First-principles data

Q: What does r²SCAN give for InScY2N4 (I-4m2)?
A: The mean atomic volume is 13.4 A^3/atom.

Task: estimate the SevenNet-l3i5+D3(BJ) (machine-learned potential) result for BiSbSe3 (R3m).
Answer: mean atomic volume 27.0 A^3/atom

Task: estimate the PET-OMat-S (machine-learned potential) result for LiNiCdIn (F-43m).
Answer: mean atomic volume 16.2 A^3/atom

Q: What does r2SCAN+D3(BJ) give for TaSnTiS6 (R3)?
A: The mean atomic volume is 21.2 A^3/atom.

Q: What does PBE give for Si2GeO6 (C2)?
A: The mean atomic volume is 13.2 A^3/atom.

Task: estimate the GFN1-xTB (tight binding) result for rock-salt AgBr (Fm-3m).
Answer: mean atomic volume 25.1 A^3/atom
In the lab, AgBr (Fm-3m) shows a volume of 24.07 Å³/atom (diffraction).

Task: estimate the PBE result for Sn2Si6GeC7 (Imm2).
Answer: mean atomic volume 13.1 A^3/atom

Q: What does MACE-MPA-0 (machine-learned potential) give for TiHfMgO5 (Amm2)?
A: The mean atomic volume is 12.6 A^3/atom.

Task: estimate the vdW-DF-C09 result for HgZnCd2Te4 (Cm).
Answer: mean atomic volume 32.4 A^3/atom

Q: What does r²SCAN give for SnGe2SiO8 (Pmmn)?
A: The mean atomic volume is 9.6 A^3/atom.

Task: estimate the MACE-MPA-0 (machine-learned potential) result for TiTaZr2Si8 (Cm).
Answer: mean atomic volume 15.6 A^3/atom

Q: What does r²SCAN give for GaIn3PAs3 (Pmm2)?
A: The mean atomic volume is 26.3 A^3/atom.

Task: estimate the PBE result for α-PbO2-type SnO2 (Pbcn).
Answer: mean atomic volume 12.4 A^3/atom
Experimentally, SnO2 (P42/mnm) has a volume of 11.91 Å³/atom (diffraction).

Task: estimate the PBEsol result for nickel monosulfide (NiS) (P42/mmc).
Answer: mean atomic volume 15.3 A^3/atom
Experimentally, NiS (R3m) has a volume of 13.96 Å³/atom (diffraction).

Q: What does PBE give for SiGeO4 (P63mc)?
A: The mean atomic volume is 19.6 A^3/atom.

Task: estimate the PBEsol result for Ni (Fm-3m).
Answer: mean atomic volume 10.4 A^3/atom
When it is measured, the volume is 10.94 Å³/atom (293 K, diffraction).

Task: estimate the r²SCAN result for AlB2-type hafnium diboride (P6/mmm).
Answer: mean atomic volume 9.9 A^3/atom
Measurements on HfB2 (P6/mmm) find a volume of 9.90 Å³/atom (diffraction).

Task: estimate the PBE+D3(BJ) result for MoSSe (P-3m1).
Answer: mean atomic volume 18.6 A^3/atom

Task: estimate the EAM (force field) result for Mo5Ti (P2/m).
Answer: mean atomic volume 15.9 A^3/atom

Task: estimate the MACE-MPA-0 (machine-learned potential) result for Pb4Zr2HfTiO12 (Amm2).
Answer: mean atomic volume 14.6 A^3/atom

Q: What does LDA give for α-iron?
A: The mean atomic volume is 10.6 A^3/atom.
Measurements on Fe (Im-3m) find a volume of 11.64 Å³/atom (10 K, diffraction).

Q: What does MACE-MPA-0 (machine-learned potential) give for rhombohedral lanthanum gallate (R-3c)?
A: The mean atomic volume is 12.1 A^3/atom.
As measured, it has a volume of 11.91 Å³/atom (diffraction).

Task: estimate the MACE-MPA-0 (machine-learned potential) result for PdK2O2 (Immm).
Answer: mean atomic volume 18.1 A^3/atom

Q: What does PBEsol give for MgCdZn2SeS3 (Cm)?
A: The mean atomic volume is 22.1 A^3/atom.

Q: What does PBE give for omega-phase titanium?
A: The mean atomic volume is 17.1 A^3/atom.
When Ti (P63/mmc) is measured, the volume is 17.64 Å³/atom (diffraction).

Q: What does LDA give for Sn2HfGeN4 (Cm)?
A: The mean atomic volume is 14.8 A^3/atom.

Q: What does PBE give for ScH2Cl (P6/mmm)?
A: The mean atomic volume is 13.6 A^3/atom.

Q: What does AM05 give for Zn3MgO4 (Amm2)?
A: The mean atomic volume is 12.5 A^3/atom.

Task: estimate the MACE-MPA-0 (machine-learned potential) result for ZrGe2O6 (C222).
Answer: mean atomic volume 19.9 A^3/atom

Task: estimate the PBEsol+D3(BJ) result for Cd3F2Br3Cl (Fmm2) (remark: doubtful: it relaxed to a cell whose proportions differ from the given one's by over 8%).
Answer: mean atomic volume 27.4 A^3/atom

Q: What does MACE-MPA-0+D3(BJ) (machine-learned potential) give for InTe (P63/mmc)?
A: The mean atomic volume is 35.3 A^3/atom.
Experiment gives InTe (Fm-3m) a volume of 29.22 Å³/atom (diffraction).

Q: What does LDA give for CaNi2Si2 (I4/mmm)?
A: The mean atomic volume is 14.4 A^3/atom.